1. CaCuO2 in P4/mmm: r2SCAN+rVV10 cell volume per atom 11 A^3/atom
2. AuIn<sub>2</sub>SbTe<sub>2</sub> in I-4m2, lattice fixed to that of AgIn<sub>2</sub>SbTe<sub>2</sub>: PET-OMAD-S (machine-learned potential) lowest zone-center optical phonon frequency (negative if imaginary) 20.60 cm⁻¹
3. Al<sub>2</sub>CS in P-4m2: PBEsol conduction-band effective mass 0.26 m_e
4. In7P5As2 in R3m: SevenNet-l3i5+D3(BJ) (machine-learned potential) B<sub>0</sub> 65 GPa
5. Li<sub>3</sub>InAl<sub>2</sub>Se<sub>6</sub> in I-4: HSE06 volumetric mass density 3.792 g/cm3, average nearest-neighbor distance 2.453 angstrom, unit-cell parameter a 5.909 angstrom, c 33.29 angstrom, average distance from Li to its 4 nearest neighbors 2.558 angstrom
6. MgZn<sub>2</sub>S<sub>3</sub> in P3m1, lattice fixed to that of MgCd<sub>2</sub>S<sub>3</sub>: r2SCAN lowest zone-center optical phonon frequency (negative if imaginary) 42.09 cm⁻¹
7. Mg2Si in Fm-3m: PET-MAD-S 1.6 (machine-learned potential) cell volume per atom 21 A^3/atom; vs measured: volume 21.22 Å³/atom (diffraction)
8. RhCoP in P4/nmm: PET-OMat-S (machine-learned potential) Hill shear modulus 92.57 GPa, Young's modulus E in the Hill approximation 244.1 GPa, elastic stiffness coefficient c<sub>11</sub> 316.5 GPa, elastic stiffness coefficient c<sub>12</sub> 153.3 GPa, elastic stiffness coefficient c<sub>13</sub> 161.1 GPa, elastic stiffness coefficient c<sub>33</sub> 463.3 GPa